| Crystal | Symmetry | Case | Theory | Average volume per atom [Å^3/atom] | measured |
|---|---|---|---|---|---|
| dibarium nitride | R-3m | external pressure of 0.5 GPa | PBEsol | 32.4 | Ba2N (R-3m) at ambient pressure: volume 35.03 Å³/atom (293 K, diffraction) |
| TiAl3 | P4/mmm | - | PBE | 16.5 | - |
| lithium fluoride | - | (111) in-plane biaxial strain of -1% | PBEsol | 7.9 | unstrained LiF (Fm-3m): volume 8.17 Å³/atom (diffraction) |
| metallic silver | - | - | LDA | 16.0 | volume 16.87 Å³/atom (diffraction) |
| T2-MgAl2C2 | P-3m1 | - | PBEsol | 11.4 | volume 11.49 Å³/atom (298 K, diffraction) |
| rock-salt lanthanum monosulphide | - | (001) in-plane biaxial strain of -0.8% | PBEsol | 24.1 | unstrained LaS (Fm-3m): volume 24.24 Å³/atom (diffraction) |
| gallium monoarsenide | - | external pressure of 8 GPa | bond-order (force field) | 20.8 | GaAs (F-43m) at ambient pressure: volume 22.59 Å³/atom (diffraction) |
| Pt3Au | Pm-3m | - | PBE | 16.1 | - |
| BiH3 | Pm-3m | - | PET-OMat-S (machine-learned potential) | 18.8 | - |
| Zr3InN4 | Pm-3m | - | PBEsol | 12.1 | - |
| Ti2AlC MAX phase | P63/mmc | - | PBE | 14.0 | - |
| delafossite ScCuO2 | R-3m | external pressure of 2.5 GPa | rigid-ion Morse (force field) | 12.5 | ScCuO2 (R-3m) at ambient pressure: volume 12.75 Å³/atom (diffraction) |
| WSiC2 | P-4m2 | - | MACE-MPA-0 (machine-learned potential) | 11.6 | - |
| InGaBAs3 | Imm2 | - | r2SCAN | 21.2 | - |
| TiP-type zirconium monoarsenide | - | (0001) in-plane biaxial strain of +1% | PET-MAD-S 1.6 (machine-learned potential) | 20.7 | unstrained ZrAs (P63/mmc): volume 20.16 Å³/atom (diffraction) |
| β-elemental tin | I41/amd | - | GFN1-xTB (tight binding) | 22.2 | volume 27.06 Å³/atom (298 K, diffraction) |
| rock-salt strontium monoselenide | Fm-3m | - | optB86b-vdW | 30.4 | volume 30.23 Å³/atom (diffraction) |
| Sn2GeSi | P-4m2 | +2% uniaxial strain along [001] | PBEsol | 27.9 | - |
| TaW | Pm-3m | - | PET-OMAD-S (machine-learned potential) | 16.5 | - |
| lead(II) titanate | P4mm | - | PET-OMAD-S (machine-learned potential) | 12.6 | volume 12.67 Å³/atom (158 K, diffraction) |
| gallium monophosphide | - | (001) in-plane biaxial strain of -1.5% | MACE-MPA-0 (machine-learned potential) | 20.6 | unstrained GaP (F-43m): volume 20.24 Å³/atom (diffraction) |
| LiTlGe | F-43m | - | vdW-DF-cx | 23.0 | - |
| rock-salt BaS | Fm-3m | - | r2SCAN+D3(BJ) | 32.9 | volume 32.58 Å³/atom (diffraction) |
| Zr2Ni | I4/mcm | - | PBE | 18.4 | volume 18.47 Å³/atom (diffraction) |